1. Mg2MnN3 [P-1]: r²SCAN largest atomic spin magnetic moment 1.404 Bohr magnetons
2. Mo2V2STe7 [P3m1]: rev-vdW-DF2 lattice parameter a 3.507 angstrom, c 27.24 angstrom, ρ 6.978 g/cm3, average distance from each atom to its closest neighbor 2.661 angstrom, shortest Mo–neighbor distance in the first coordination shell 2.724 angstrom, longest Mo–neighbour distance in the first coordination sphere 2.728 angstrom
3. CaSbAsO6 [P-31m]: PBEsol (remark: doubtful: two programs disagree under PBEsol) hole conductivity effective mass (directional harmonic mean) 4.201 m0
4. Sc2Nb6AsP3 [Amm2]: r²SCAN atomic volume 16.9 A^3/atom
5. SrSbS4 [P-1], ε_biax = +3% in the (001) plane: PBEsol atomic volume 25.7 A^3/atom
6. AgAsF4 [P4/mmm]: LDA average electron effective mass 0.50 m0
7. Rb4CdAs2 [R-3m], constrained to the K4CdAs2 lattice: HSE06 calculated Eg^dir 1.466 eV, hole conductivity effective mass (directional harmonic mean) 1.623 m0, G_Hill 7.54 GPa, Young's modulus (Voigt–Reuss–Hill average) 20.30 GPa, c11 34.27 GPa, c12 16.49 GPa
8. Na2SrSe2 [P-3m1], ε_biax = -1% in the (11-20) plane: GLLB-SC average electron effective mass 0.28 m0
9. TiRuFeGe [F-43m]: MACE-MPA-0 (machine-learned potential) compression modulus 263 GPa
10. KLaSb [Imm2], P = 6 GPa: WC mean density of states in a window of roughly ±0.2 eV centred on EF 0.641 states/eV per atom
11. SrPt2AlGe [P4/nmm], on the lattice of SrPt2SnGe: HSE12s+SOC calculated energy band gap 0.00 eV
12. Ti3Ru5 [Cmmm]: r²SCAN mean density of states in a window of roughly ±0.2 eV centred on EF 0.930 states/eV per atom
13. NaLiZnSe2 [P3m1]: HSE06 calculated Eg^dir 2.210 eV, hole conductivity effective mass (directional harmonic mean) 0.560 m0
14. LaSc2O4 [Cmcm]: SevenNet-0 (machine-learned potential) lowest optical phonon frequency at Γ (imaginary shown as negative) 63.94 cm-1
15. La2Ni4PdSi3 [P-4m2]: PBEsol atomic volume 16.0 A^3/atom
16. Hf7Mo [I4/mmm], constrained to the Ta7Mo lattice: r²SCAN mean density of states in a window of roughly ±0.2 eV centred on EF 1.203 states/eV per atom
17. Ca2Au2Ag3 [C2/m]: r²SCAN mean density of states in a window of roughly ±0.2 eV centred on EF 0.284 states/eV per atom
18. Re6IrCo [P4/mmm]: MACE-MPA-0 (machine-learned potential) compression modulus 344 GPa
19. hexaindium heptasulfide (In6S7) [P2_1/m], uniaxially strained by +1.6% along [010]: r²SCAN lattice parameter a 9.142 angstrom, lattice parameter b 3.971 angstrom, c 17.27 angstrom, ρ 4.948 g/cm3, average distance from each atom to its closest neighbor 2.603 angstrom, shortest In–neighbor distance in the first coordination shell 2.520 angstrom [measured: In6S7 (P21/m): a = 9.09, b = 3.887 Å (crystal structure determination, on the paper's own axes)]
20. Rh4AuPb3 [P4/mmm]: PET-OMat-S (machine-learned potential) atomic volume 18.3 A^3/atom
21. Co3Pd2Fe3 [P3m1]: r2SCAN+rVV10 magnetic moment per atom 1.86 Bohr magnetons per atom
22. SrSbVO5 [P-1], ε_biax = -3% in the (100) plane: SevenNet-0 (machine-learned potential) elastic strain energy 5.622 meV atom⁻¹, direction-averaged in-plane stress σip (positive for tension) -1.964 GPa
23. Nb3V [Cmcm], ε = -3% along [001], all other strain components zero: BEEF-vdW mean density of states in a window of roughly ±0.2 eV centred on EF 1.541 states/eV per atom, elastic strain energy 13.20 meV atom⁻¹, tension-positive uniaxial stress -7.911 GPa
24. Se [R-3m], at 8 GPa: vdW-DF3-opt1 atomic volume 20.5 A^3/atom [measured: Se (P21/c) at ambient pressure: volume 29.81 Å³/atom (299 K, diffraction)]
25. VRuCoGa [F-43m]: SevenNet-l3i5 (machine-learned potential) lowest optical phonon frequency at Γ (imaginary shown as negative) 112.3 cm-1
26. Pd2Au3In2 [C2/m]: LDA (remark: doubtful: it includes the strain energy of another functional's geometry) formation energy from the elements -0.32 eV/atom
27. IrAlO4 [I4_1md]: PBEsol (remark: doubtful: two programs disagree under PBEsol) reflectance R at λ = 589 nm 25.45 %, 589 nm extinction coefficient 1.229, 193 nm extinction coefficient 1.085
28. As2TeO6 [Cmce]: LDA (remark: doubtful: it includes the strain energy of another functional's geometry) formation energy from the elements -1.28 eV/atom
29. GaAlSe3 [Cmc2_1], ε_biax = +1.2% in the (010) plane: HSE06+D3(BJ) calculated energy band gap 2.51 eV
30. Sr2Bi2O2S3 [C2/m]: MACE-MPA-0 (machine-learned potential) formation energy from the elements -1.61 eV/atom
31. Mg2ZnHg4Te7 [R3m]: HSE06 calculated energy band gap 0.65 eV
32. kagome iron germanide, uniaxially strained by +0.8% along [11-20]: PBEsol mean density of states in a window of roughly ±0.2 eV centred on EF 0.804 states/eV per atom, spin polarisation of the electronic states near the Fermi level -56.27 %, largest atomic spin magnetic moment 1.391 Bohr magnetons, elastic strain energy 0.618 meV atom⁻¹, tension-positive uniaxial stress 1.728 GPa [measured: unstrained FeGe (hexagonal, P6/mmm): ordered moment 1.7 μB (for Fe, neutron diffraction)]